DFT results

GFN1-xTB (tight binding) run on orthorhombic SiGe₃ (Cmcm) finished: V/N = 23.7 Å³/atom
LDA run on triclinic Zn₄Si₃GeN₈ (P1) finished: V/N = 10.3 Å³/atom
r²SCAN run on baddeleyite-type TiO2 (P21/c) finished: V/N = 9.7 Å³/atom [experiment: volume = 8.68 Å³/atom (diffraction)]
GGA-PBEsol run on AgAl3 (R-3m) finished: V/N = 16.3 Å³/atom
vdW-DF-cx run on orthorhombic LaYO₂I₂ (Imma) finished: V/N = 24.6 Å³/atom
MACE-MPA-0 (machine-learned potential) run on Co2Si (Pnma) finished: V/N = 10.6 Å³/atom [experiment: volume = 10.89 Å³/atom (diffraction)]
PBE+D3(BJ) run on rhombohedral In₄Se₃S (R3m) finished: V/N = 28.5 Å³/atom
LDA run on chalcopyrite AgGaSe₂ (I4̄2d) finished: V/N = 23.6 Å³/atom [experiment: volume = 24.26 Å³/atom (diffraction)]
GGA-PBEsol run on cubic LiZnP (F4̄3m) finished: V/N = 15.2 Å³/atom [experiment: volume = 16.08 Å³/atom (diffraction)]
PBEsol+D3(BJ) run on monoclinic Bi₄AsTe₃SeBr (Cm) finished: V/N = 30.2 Å³/atom
PET-OMat-S (machine-learned potential) run on monoclinic Ga₃AlAs₄ (Pm) finished: V/N = 23.7 Å³/atom
r²SCAN run on rhombohedral Sn₂SSe (R3̄m) finished: V/N = 25.9 Å³/atom